Computed values

When MgZn2O3 (space group Cc) (uniaxial strain ε = -1.5% along [001]) is calculated with optB88-vdW, the hole mass (harmonic mean over directions) is 0.768 m_e. When ordered Ba0.5Sr0.5HfO3 (space group P4/mmm) (P4/mmm-ordered, unlike-pair fraction 67%) is calculated with r2SCAN (remark: doubtful: it includes the strain energy of another functional's geometry), the energy relative to the P4/mmm order with 33% unlike pairs is 2.513 meV/atom. We ran PBE0@PBE on ordered Sn0.5Ge0.5O2 (space group Pmn2_1) (uniaxial strain ε = -2% along [100]) and found that its calculated smallest direct gap is 3.666 eV. We ran HSE06@PBE on a sheet of InTe (on the lattice of InSe) and found that its calculated band gap is 1.74 eV. When Co (space group Fm-3m) is calculated with EAM (force field), the volume is 11.2 Å³ per atom. Measurements on it find a volume of 11.13 Å³/atom (291 K, diffraction). When Cu2CdSnO4 (space group P-3m1) (-3% strain along [1-100], no Poisson relaxation) is calculated with PBEsol, the spin polarisation near the Fermi level is -32.65 %, the largest spin moment on one atom is 0.170 μB and the uniaxial stress, positive in tension is -4.159 GPa. When a freestanding sheet of ordered Ga0.5Al0.5Te (+1.6% in-plane biaxial strain) is calculated with PBEsol (remark: doubtful), the electron affinity is 3.77 eV. We ran PBE on a freestanding sheet of molybdenum disulphide and found that its mean distance to the nearest neighbour is 2.414 Å, its height between the outermost atoms is 3.125 Å, its lattice constant a is 3.186 Å and its mean distance from the S site to its 3 nearest neighbours is 2.414 Å.